Compound & Symmetry & Case & Functional & Remark & Result & measured \\
\hline
SiO2(101) [P4_12_12] on an In6WO12(0001) substrate & - & - & r2SCAN+rVV10 & - & work of interfacial separation 2.11 J/m2; shortest distance across the interface 1.63 Å; interfacial dipole shift 1.68 eV & - \\
P-3m1 CaMg2N2(0001) on R-3m RbHoSe2(0001), fit 2 & - & - & r2SCAN+rVV10 & - & work of interfacial separation 0.155 J/m2; shortest distance across the interface 3.45 Å; interfacial dipole shift 0.433 eV & - \\
YSi(001) on a SrO(100) substrate & - & - & r2SCAN+rVV10 & - & shortest distance across the interface 2.22 Å; interfacial dipole shift 1.95 eV & - \\
interface between a-Si0.7Ge0.3O2 and GaN & - & - & r2SCAN & a learned potential made the glass & dielectric layer mass density 2.60 g/cc; optical permittivity of the dielectric 2.22 & - \\
film of SrF2(110) on rhombohedral BaTiO3(11-20) & - & - & r2SCAN+rVV10 with HSE06 band edges & - & valence-band edge of SrF2 above that of BaTiO3 -3.01 eV; conduction-band edge of SrF2 above that of BaTiO3 2.39 eV & - \\
film of Si2CN4(100) on CuInTe2(110) & - & - & r2SCAN+rVV10 with HSE06 band edges & - & valence-band edge of Si2CN4 above that of CuInTe2 -2.19 eV; conduction-band edge of Si2CN4 above that of CuInTe2 2.74 eV & - \\
monoclinic HfO2(10-1) on a Rb2PtCl6(110) substrate & - & - & r2SCAN+rVV10 & - & work of interfacial separation 0.537 J/m2; shortest distance across the interface 2.68 Å; interfacial dipole shift 0.746 eV & - \\
P-3m1 CaO2H2(0001) on R-3c CaCO3(21-34) & - & - & r2SCAN+rVV10 & - & work of interfacial separation 0.529 J/m2; shortest distance across the interface 1.81 Å; interfacial dipole shift -1.46 eV & - \\
TiAl3(101) on a ZrN(100) substrate & - & - & r2SCAN+rVV10 & - & work of interfacial separation 2.28 J/m2; shortest distance across the interface 2.01 Å; work function of TiAl3 minus that of ZrN 2.32 eV & - \\
Co2MnSn(100) on a ZrCl2(0001) substrate & - & - & r2SCAN+rVV10 & this method failed a lab check: work of separation & work of interfacial separation 0.591 J/m2 & - \\
CaAg(111) on a CaO(100) substrate & - & - & r2SCAN+rVV10 & this method failed a lab check: work of separation & work of interfacial separation 0.573 J/m2 & - \\
W4Re & I4/mmm & partner: MgO(001) & r2SCAN+rVV10 & - & interfacial adhesion work with MgO(001) computed using r2SCAN+rVV10 2.88 J/m2 & - \\
ZnSb2O6(100) contacted by Ag3Sn(001) & - & - & r2SCAN+rVV10 with HSE06 band edges & this method failed a lab check: a barrier's change between two metals on one substrate & Φ_Bn -0.268 eV; Φ_Bp 3.08 eV & - \\
Ni(110) on a Pt2Ge3(100) substrate & - & - & r2SCAN+rVV10 & - & work of interfacial separation 3.59 J/m2; shortest distance across the interface 2.28 Å; work function of Ni minus that of Pt2Ge3 -0.285 eV & - \\
bilayer Zr2PS2 & - & - & r2SCAN+rVV10 & this method failed a lab check: work of separation & interlayer separation energy 0.324 J/m2 & - \\
In3Zr4SnTe4 & Pmmm & - & r2SCAN & - & volumetric mass density 7.64 g/cc; signed distance to the hull of all other phases (positive above) 50 meV/atom; cohesive energy E_c 4.23 eV/atom; total density of states (TDOS) at E_F 0.31 per eV per atom & - \\
GaSb(111)A contacted by Ti6O(0001) & - & - & r2SCAN+rVV10 with HSE06 band edges & this method failed a lab check: a barrier's change between two metals on one substrate & Φ_Bn 0.247 eV; Φ_Bp 0.368 eV & - \\
Pbcn FeAl3Si2(001) on Pnma SrHfO3(010) & - & - & r2SCAN+rVV10 & - & shortest distance across the interface 1.83 Å; interfacial dipole shift 1.12 eV & - \\
YB3 & Pmc2_1 & - & r2SCAN & - & volumetric mass density 4.57 g/cc; signed distance to the hull of all other phases (positive above) 64 meV/atom; cohesive energy E_c 6.27 eV/atom; total density of states (TDOS) at E_F 0.14 per eV per atom & - \\
InAs(110)–NiSi interface & - & - & r2SCAN & - & interface energy per unit area 1.18 J/m2 & - \\
Fm-3m NaCl(100) on Amm2 BaTiO3(100) & - & - & r2SCAN+rVV10 & - & work of interfacial separation 1.13 J/m2; shortest distance across the interface 2.50 Å; interfacial dipole shift -0.0809 eV & - \\
SrGd2O4(100) on a HfSiO4(100) substrate & - & - & r2SCAN+rVV10 & - & work of interfacial separation 1.14 J/m2; shortest distance across the interface 2.10 Å; interfacial dipole shift -3.02 eV & - \\
film of ZnSe(110) on Sr2Nb2O7(010) & - & - & r2SCAN+rVV10 with HSE06 band edges & - & valence-band edge of ZnSe above that of Sr2Nb2O7 2.95 eV; conduction-band edge of ZnSe above that of Sr2Nb2O7 1.24 eV & - \\
AlN(10-10) on a Si2N2O(010) substrate, coincidence cell 4 & - & - & r2SCAN+rVV10 & - & work of interfacial separation 4.55 J/m2; shortest distance across the interface 1.75 Å; interfacial dipole shift -0.983 eV & - \\
film of monoclinic BiVO4(010) on 4H SiC(11-20) & - & - & r2SCAN+rVV10 with HSE06 band edges & - & valence-band edge of BiVO4 above that of SiC -1.20 eV; conduction-band edge of BiVO4 above that of SiC -1.21 eV & - \\
orthorhombic SrPbO3 & Pnma & - & HSE06 & - & calculated energy gap 1.38 eV & band gap 1.76 eV (optical) \\
hexagonal Co(0001) on a MgCl2(0001) substrate & - & - & r2SCAN+rVV10 & this method failed a lab check: work of separation & work of interfacial separation 0.274 J/m2 & - \\
In(101) on a SrIn2P2(0001) substrate & - & - & r2SCAN+rVV10 & - & shortest distance across the interface 2.82 Å; interfacial dipole shift -0.509 eV & - \\
Nb(110) on MgO(110) (rock salt structure) & - & - & r2SCAN+rVV10 & - & interfacial separation 2.19 Å & - \\
WSTe/HfS2 vdW heterojunction & - & - & r2SCAN+rVV10 with HSE06 band edges & unreliable, as it has next to no gap & conduction-band edge of WSTe above that of HfS2 1.34 eV & - \\
Ia-3 Sc2O3(100) on Pnma NdBO3(101) & - & - & r2SCAN+rVV10 & - & work of interfacial separation 1.59 J/m2; shortest distance across the interface 2.22 Å; interfacial dipole shift -0.0215 eV & - \\
Cu(111) on a CeO2(111) substrate & - & - & r2SCAN+rVV10 & - & shortest distance across the interface 1.98 Å; interfacial dipole shift 0.439 eV & - \\